{"formula": "SrCa3Ge4", "sg": "Cm, #8", "xc": "r2SCAN", "atomic volume [Å³/atom]": 25.7}
{"formula": "Ag4TiTeS3", "sg": "Cm, #8", "xc": "HSE06", "atomic volume [Å³/atom]": 24.3}
{"formula": "Ra2LaMoO6", "sg": "Fm-3m, #225", "case": "(001) biaxial strain, ε = -1%", "xc": "SCAN+rVV10", "atomic volume [Å³/atom]": 16.0}
{"formula": "Ca2Au2Ga", "sg": "C2/m, #12", "xc": "PET-OMat-S (machine-learned potential)", "atomic volume [Å³/atom]": 23.8}
{"formula": "MgZrN2", "sg": "R-3m, #166", "xc": "r2SCAN", "atomic volume [Å³/atom]": 11.5}
{"formula": "AsF4", "sg": "P1", "case": "at 1.5 GPa", "xc": "HSE06+D3(BJ)", "atomic volume [Å³/atom]": 13.4}
{"formula": "Te2SeSO8", "sg": "Cm", "xc": "r2SCAN", "atomic volume [Å³/atom]": 15.4}
{"formula": "InN", "case": "[11-20] axis strained uniaxially by -1.6%", "xc": "AM05", "atomic volume [Å³/atom]": 15.7, "experiment": "unstrained InN (P63mc): volume = 15.39 Å³/atom (diffraction)"}
{"formula": "ScCu4Al", "sg": "F-43m, #216", "xc": "HSE06", "atomic volume [Å³/atom]": 14.0}
{"formula": "MgHfCuZn", "sg": "F-43m", "xc": "WC", "atomic volume [Å³/atom]": 16.0}
{"formula": "4H-SiC", "sg": "P6_3mc, #186", "xc": "LDA", "atomic volume [Å³/atom]": 10.2, "experiment": "SiC (27-layer polytype, R3m): volume = 10.34 Å³/atom (diffraction)"}
{"formula": "Li2Al2SeS3", "sg": "C2, #5", "xc": "r2SCAN", "atomic volume [Å³/atom]": 20.6}
{"formula": "RbK3Zn2Se4", "sg": "Cm, #8", "xc": "r2SCAN", "atomic volume [Å³/atom]": 30.2}
{"formula": "Nb5Cr", "sg": "Cmmm, #65", "xc": "HSE06", "atomic volume [Å³/atom]": 16.8}
{"formula": "MgSnTe2", "sg": "R-3m, #166", "case": "at 1 GPa", "xc": "LDA", "atomic volume [Å³/atom]": 27.8}
{"formula": "SrCu2Al3", "sg": "P6/mmm, #191", "xc": "HSE06", "atomic volume [Å³/atom]": 18.2}